Calculated properties

1. Li₂CuSbS₄ (No. 7), -1% equibiaxial strain in (001): PBEsol volume 20.6 Å³ per atom
2. Hf₃TiN₂ (No. 38), -1% equibiaxial strain in (001): PET-OMAD-S (machine-learned potential) volume 14.2 Å³ per atom
3. Ruddlesden-Popper Sr₂SnO₄ (No. 139), 1.5 GPa: PBEsol volume 14.6 Å³ per atom
4. Al7P2AsSb4 (R3m): PBEsol volume 25.7 Å³ per atom
5. PtAg5 (C2/m): PBEsol (remark: doubtful: two programs disagree under PBEsol) volume 16.2 Å³ per atom
6. rhombohedral LaCuO₃: PBEsol volume 11.3 Å³ per atom [measured: volume = 11.54 Å³/atom (diffraction)]
7. Cs₃Rb₃Bi₂ (No. 156), +1.6% equibiaxial strain in (0001): PBEsol volume 54.1 Å³ per atom
8. YPt₂B₂C (No. 139): r2SCAN+SOC volume 12.8 Å³ per atom
9. fluorite-type NpH₂, +1.6% equibiaxial strain in (001): MACE-MPA-0 (machine-learned potential) (remark: not the ground state) volume 12.2 Å³ per atom
10. C2H8MgN2O4S2 (P21/c): SevenNet-l3i5+D3(BJ) (machine-learned potential) volume 12.0 Å³ per atom [measured: volume = 12.83 Å³/atom (diffraction)]
11. K3GaP2 (C2/c): HSE06 volume 37.5 Å³ per atom
12. MgAu₅Ag₂ (No. 139), -1.5% equibiaxial strain in (100): r2SCAN volume 17.2 Å³ per atom
13. Hf₂GaC (No. 160), 2 GPa: PBEsol volume 15.7 Å³ per atom
14. SrRhIrGe₂ (No. 119), +1.5% equibiaxial strain in (110): PET-MAD-S 1.6 (machine-learned potential) volume 19.7 Å³ per atom
15. VPtSe₂Te₂ (No. 164): r2SCAN+rVV10 volume 23.4 Å³ per atom
16. ZrTiPd₂Si₂ (No. 115), 100% unlike-species pairs, P4̄m2 ordering: r2SCAN volume 17.7 Å³ per atom
17. BaCuBiS₃ (No. 11), ε_[010] = -0.75%, uniaxial: r2SCAN volume 25.2 Å³ per atom
18. Fe₄CoNi₁₅ (No. 123), ε_[110] = -1%, uniaxial: r2SCAN volume 10.8 Å³ per atom
19. Sr₂MnTaO₆ (No. 225): LDA+U volume 12.1 Å³ per atom
20. Ru₂CoAgAl₆ (No. 38), 5 GPa: r2SCAN volume 13.4 Å³ per atom
21. Cd₃HgSeS₃ (No. 1): Stillinger-Weber (force field) volume 25.6 Å³ per atom
22. TiPd₂Ag₄ (No. 12), 5 GPa: PET-OMat-S (machine-learned potential) volume 16.0 Å³ per atom
23. Hg3ZnTe4 (Fmm2): PBEsol volume 32.7 Å³ per atom
24. Au₂Al₂GeO₆ (No. 12): PBEsol volume 12.0 Å³ per atom
25. ZrPo (No. 194): LDA volume 25.0 Å³ per atom [measured: volume = 24.30 Å³/atom (diffraction)]
26. Sr6SnO8 (Fm-3m): r2SCAN volume 17.4 Å³ per atom
27. C₄H₁₂F₄O₂Se₂Sn₂ (No. 2), ε_[100] = -2.4%, uniaxial: rVV10 volume 11.8 Å³ per atom
28. C4H16Cl6N2Pt (Immm), at 2 GPa: rVV10 volume 11.5 Å³ per atom
29. BeZnSn₂As₄ (No. 121): PBEsol+D3 volume 22.9 Å³ per atom
30. KTlBiH (No. 156): PBEsol volume 28.9 Å³ per atom
31. WMnFeAl (No. 216): PBEsol volume 12.2 Å³ per atom
32. vacancy-ordered double perovskite Rb₂TeCl₆ (No. 225): PET-OMAD-S (machine-learned potential) volume 29.6 Å³ per atom [measured: volume = 29.66 Å³/atom (diffraction)]